We ran PBEsol on the (010) surface of PtPdSi2 (Pmc21) (18.0 Å film) and found that its N(E) within ~0.2 eV of E_F is 0.422 states/eV per atom.
When the (100) face of alpha-cristobalite-like CO2 (slab thickness = 6.1 Å) is calculated with PBEsol, the ionization potential is 9.37 eV.
We ran r²SCAN on the (100) face of Sb2BiBrI2 (P21) (slab thickness = 8.7 Å) and found that its EA is 4.21 eV.
We ran PBE+rVV10L on a neutral vacant Ba site in BaZrO3 (I4/mcm) (30-atom supercell, elemental reference states) (remark: doubtful: it includes the strain energy of another functional's geometry) and found that its defect formation energy is 8.66 eV.
When the (001) face of rock-salt ZrN (slab thickness = 11.4 Å) is calculated with PBEsol, the workfunction is 2.37 eV. As measured, ZrN (Fm-3m) has a work function of 3.9 eV.
When Br substituting for S in In2Ga2SSe3 (P3m1) (1 in 4) is calculated with revPBE+D3 (remark: doubtful: it includes the strain energy of another functional's geometry), the substitutional energy is 0.66 eV.
When CaBi2O6 (Pmn21) is calculated with AM05, the directionally averaged hole effective mass (harmonic mean) is 3.485 mₑ.
We ran PBE on a Cd substitutional on Li (6-fold site) in Li3N (P6/mmm) (1 in every 24 substituted) (remark: doubtful: it includes the strain energy of another functional's geometry) and found that its substitutional energy is 2.24 eV.
We ran PBEsol on Te substituting for As (site 3 of 5) in In3Ga4P2As5 (R3m) (6.67% Te) and found that its computed HOMO-LUMO energy gap ΔE_HL is 0.000 eV.
When a neutral Se antisite on the Te site (site 2 of 3) in ordered CdSe0.4Te0.6 (Cm) (30-atom supercell, elemental reference states) is calculated with LDA (remark: doubtful: it includes the strain energy of another functional's geometry), the defect formation energy is -0.38 eV.
We ran PBE+D3(BJ) on a neutral F interstitial in PtSSe (P3m1) (24-atom cell) and found that its maximum host-atom displacement is 0.126 Å.
We ran MS2 on Ta substituting for Nb in TiNbCo4 (F-43m) (1 in 4) and found that its N(E) within ~0.4 eV of E_F is 1.010 states/eV per atom and its DOS spin polarization near E_F is 15.59 %.
We ran PBE+SOC on the (110) face of B2 ScAg (slab thickness = 9.6 Å) and found that its N(E) within ~0.2 eV of E_F is 1.063 states/eV per atom.
We ran LDA on a neutral native Li interstitial in hexagonal LiO (P63/mmc) (32-atom supercell) and found that its M_tot per cell is 1 μ_B and its largest local spin magnetic moment μ_spin is 0.384 μ_B.
We ran LDA on the (110) face of BN (F-43m) (slab thickness = 7.7 Å) and found that its EA is 4.57 eV. In the lab, BN (cubic, F-43m) shows an electron affinity of -0.3 eV.
When ordered NiGe0.5Si0.5 (P21/m) is calculated with PBEsol, the N(E) within ~0.2 eV of E_F is 0.319 states/eV per atom.
We ran PBEsol on a neutral S antisite on the Ge site (next to 1 S and 2 Se) in a sheet of ordered GeS0.5Se0.5 (32-atom supercell) and found that its thickness excluding van der Waals radii is 2.686 Å, its mean outward NN displacement Δr around the defect is -0.015 Å and its maximum host-atom displacement is 0.499 Å.
When a neutral N antisite on the As site (next to 4 In) in In2GaNAs2 (P3m1) (24-atom supercell) is calculated with PBE (remark: doubtful), the N(E) within ~0.4 eV of E_F is 0.122 states/eV per atom.
We ran PBE on Sn4S7Se (R3m) and found that its unit cell dimension a is 7.532 Å and its length of lattice vector c is 18.22 Å.
When the (010) face of Si3GeSn2 (Imm2) (8.3 Å thick hydrogen-passivated film) is calculated with PBE (remark: doubtful: it includes the strain energy of another functional's geometry), the surface energy referenced to the bulk and molecular H2 is 0.254 J/m^2.
When Cd2ZnTe3 (I-4m2) is calculated with PBEsol, the ΔH_f is -0.38 eV per atom.
When the (11-20) face of LiCuClBr (P3m1) (slab thickness = 7.8 Å) is calculated with PBEsol, the E_surf is 0.10 J/m^2.
When a neutral vacant Ge site in GeSb2Se4 (R-3m) (28-atom supercell) is calculated with PBEsol, the N(E) within ~0.4 eV of E_F is 0.392 states/eV per atom.
When the (100) face of PtPdGeSi (Pmn21) (slab thickness = 7.2 Å) is calculated with PBE, the workfunction is 4.65 eV.
We ran PBE on a sheet of Al3BN4 and found that its ionization potential is 5.35 eV.
When Ba6GaBiO2 (P4/mmm) is calculated with PBE, the mean atomic volume is 32.8 Å³/atom.
When BaSrTi2O6 (Fm-3m) is calculated with SevenNet-0 (machine-learned potential), the mean atomic volume is 12.7 Å³/atom.
We ran optB88-vdW on KRbMg4As2S2 (C222) and found that its mean atomic volume is 30.6 Å³/atom.
We ran rev-vdW-DF2 on a sheet of GeC (P63/mmc) (3 layers) and found that its cleavage energy is 0.34 J/m^2.
When Sb2S3 (Pnma) is calculated with PBE+D3(BJ), the mean atomic volume is 23.4 Å³/atom. Measurements on it find a volume of 24.25 Å³/atom (173 K, diffraction).
When Hf2TiWSi8 (C222) is calculated with PET-MAD-S 1.6 (machine-learned potential), the ΔH_f is -0.40 eV per atom.
We ran HSEsol on a (100) film of KAlF4 (~7 Å thick, indexed on the ordered crystal's axes, outermost F replaced by Cl) and found that its EA is 2.26 eV.